hexagonal close-packed Ru, (0001) facet, 8.5 Å thick
functional: PET-MAD-S 1.6 (machine-learned potential)
γ_surf: 2.75 J/m2

cubic SiC7 in P-43m, No. 215
functional: DFT-PBEsol
volume per atom: 6.8 A^3/atom

orthorhombic TiGeSi in F222, No. 22, As_Si, 1 of 12 replaced
functional: MACE-MPA-0 (machine-learned potential)
ΔE_sub: -0.02 eV

monoclinic TiGe2O6 in C2/c, No. 15, (001) facet, 5.2 Å thick
functional: DFT-HSE06
conduction band minimum below the vacuum level: 4.21 eV

hexagonal AlTi in P-6m2, No. 187, (11-20) facet, 5.7 Å thick
functional: DFT-PBEsol
workfunction: 3.50 eV

δ-FeSe, (11-20) facet, 5.7 Å thick
functional: DFT-PBE
spin polarization near the Fermi level: -35.28 %
maximum local spin moment: 2.280 Bohr magnetons

hexagonal W3NbS8 in P-6m2, No. 187, Sb_S (site 3 of 4), 1 of 24 replaced
functional: DFT (LDA)
remark: doubtful: it includes the strain energy of another functional's geometry
ΔE_sub: 3.11 eV

orthorhombic Zn3SeS2 in Imm2, No. 44
functional: PET-OMAD-S+D3(BJ) (machine-learned potential)
volume per atom: 19.6 A^3/atom

rutile GeO2 in P4_2/mnm, No. 136, V_O⁰, supercell size: 24 atoms, chemical potential limit: Ge-rich
functional: DFT (LDA)
remark: doubtful: it includes the strain energy of another functional's geometry
defect formation enthalpy ΔH_f: 2.20 eV

rhombohedral CdI2 in R-3m, No. 166, nanosheet, 2-layer slab
functional: PBE+D3(BJ)
computed band-gap energy: 2.31 eV
experiment: bulk CdI2 (phase not stated): band gap = 3.48 eV

sphalerite (ZnS)
functional: PET-OMat-S (machine-learned potential)
isotropic aggregate V_P: 5.342 km/s
transverse wave speed c_T in a polycrystalline solid: 2.896 km/s
Θ_D (elastic): 353.2 K
experiment: longitudinal speed of sound = 5.38 km/s (sphalerite, isotropic polycrystalline average), transverse speed of sound = 2.56 km/s (sphalerite), Debye temperature = 315 K (cubic, 300 K)

tetragonal NiTiSi in P4/nmm, No. 129, (001) facet, 18.6 Å thick
functional: revPBE
density of states within about 0.2 eV of the Fermi energy: 0.537 states/eV per atom

tetragonal ordered Hf0.5Zr0.5Si0.5Ge0.5O4 in I-4m2, No. 119
functional: MACE-MPA-0 (machine-learned potential)
bulk modulus: 198 GPa

monoclinic ZrHf2S6 in C2/m, No. 12
functional: PET-OMAD-S+D3(BJ) (machine-learned potential)
volume per atom: 20.3 A^3/atom

trigonal Al3P2As in P3m1, No. 156, (11-20) facet, 7.8 Å thick
functional: PET-OMat-S (machine-learned potential)
γ_surf: 0.80 J/m2

Ge5Si in Imm2, (010) surface, 6.1 Å film, hydrogen-capped
functional: DFT-PBE
conduction band minimum below the vacuum level: 3.51 eV

orthorhombic Sn3MgO4 in Amm2, No. 38
functional: rVV10
hole effective mass m_h* harmonically averaged over directions: 0.978 mₑ
modulus of rigidity (Hill average): 20.37 GPa
Young's modulus E in the Hill approximation: 50.95 GPa

trigonal TiPBr in P3m1, No. 156, nanosheet, 1 layer thick
functional: r2SCAN+D3(BJ)-ATM
formation energy per atom: -0.97 eV per atom

monoclinic YCl3 in C2/m, No. 12, nanosheet, 1 layer thick
functional: HSE06@PBE
conduction band minimum below the vacuum level: 2.74 eV

PtCo, film, in (001) orientation,, ~9 Å thick ({10-10} of the parent hexagonal lattice), outermost Pt replaced by Rh
functional: DFT-PBE
net magnetization: 1.31 μB/atom

rhombohedral In5N2P3 in R3m, No. 160
functional: DFT-PBEsol
density of states within about 0.2 eV of the Fermi energy: 0.099 states/eV per atom

PtNiGe2 in P21/c
functional: DFT-PBEsol
closest atom–atom distance: 2.355 Å

InSb in P3m1, neutral In-on-Sb antisite, 36-atom cell, In-rich
functional: PBE+D3(BJ)
remark: doubtful: it includes the strain energy of another functional's geometry
defect formation enthalpy ΔH_f: 1.25 eV

TaSnSi8C10 in Pm
functional: MACE-MPA-0 (machine-learned potential)
bulk modulus: 189 GPa

trigonal Al2WHf3C2 in P3m1, No. 156, P_C (next to 3 Hf and 3 W), 1 of 8 replaced
functional: DFT-PBEsol
ΔE_sub: 0.96 eV

tetragonal Ga3P2Bi in I-4m2, No. 119
functional: DFT-PBE
lattice parameter a: 4.101 Å
lattice parameter c: 17.51 Å

ZnP2 in P41212, (001) surface, 9.2 Å film
functional: HSE06@PBE
computed E_g (direct): 2.429 eV
experiment: bulk ZnP2 (P43212): smallest direct gap = 2.46 eV (at an unstated temperature)

monoclinic Al4N3F3 in C2, No. 5, (100) facet, 4.1 Å thick
functional: DFT-PBEsol
valence band maximum below the vacuum level: 4.47 eV

monoclinic Ge4Si3C in Cm, No. 8, (010) facet, 9.4 Å thick
functional: DFT (LDA)
remark: doubtful: it includes the strain energy of another functional's geometry
γ_surf: 1.05 J/m2

monoclinic ordered Sb2Se0.5Te2.5 in C2/m, No. 12
functional: rev-vdW-DF2
formation energy per atom: -0.16 eV per atom

Pt2Mo-type VNi2 in Immm, (001) surface, 11.3 Å film
functional: DFT-PBE
workfunction: 4.31 eV

tetragonal SnRbCsBr2Cl4 in I-4m2, No. 119
functional: rev-vdW-DF2
remark: doubtful: it includes the strain energy of another functional's geometry
energy of mixing ΔE_mix (reference states: CsRbSnBr6 and CsRbSnCl6, both in space group F-43m): 4.015 meV atom⁻¹